According to LDA, NaCl-type cadmium(II) sulfide has a volume per atom of 19.5 Å3/atom. When CdS (F-43m) is measured, the volume is 24.81 Å³/atom (diffraction).

According to r²SCAN, tetragonal Mg$_{3}$Ru$_{2}$Ag [P4/mmm, tetragonal] has a volume per atom of 16.3 Å3/atom.

At the HSE level, HfOs4Pt [F-43m] shows a volume per atom of 15.8 Å3/atom.

According to PET-MAD-S 1.6+D3(BJ) (machine-learned potential), α-cadmium(II) sulfate has a volume per atom of 12.1 Å3/atom. Measurements on it find a volume of 12.12 Å³/atom (diffraction).

According to r²SCAN, Rb2LuScS4 [P2/m] has a volume per atom of 25.3 Å3/atom.

According to r2SCAN+rVV10, rhombohedral Zr$_{3}$Si$_{3}$N$_{8}$ [R$\bar{3}$m, rhombohedral] has a volume per atom of 10.9 Å3/atom.

According to HSE06+D3(BJ), TiPt2Se4Te2 [P-3m1] (-2% uniaxial strain along [11-20]) has a volume per atom of 21.2 Å3/atom.

At the HISS level, trigonal Sc$_{3}$Sb$_{2}$S [P$\bar{3}$m1, trigonal] shows a volume per atom of 22.4 Å3/atom.

At the GGA-PBEsol level, AlB3N3P [Cm] shows a volume per atom of 9.9 Å3/atom.

According to HSE, CsCl-type InLa [Pm$\bar{3}$m, cubic] has a volume per atom of 30.9 Å3/atom.

According to PET-OMAD-S (machine-learned potential), orthorhombic NbRh$_{5}$ [Cmmm, orthorhombic] (-1.2% biaxial strain in the (001) plane) has a volume per atom of 13.8 Å3/atom.

According to GFN1-xTB (tight binding), tetragonal Si$_{7}$C [P$\bar{4}$m2, tetragonal] (+0.5% biaxial strain in the (001) plane) has a volume per atom of 18.9 Å3/atom.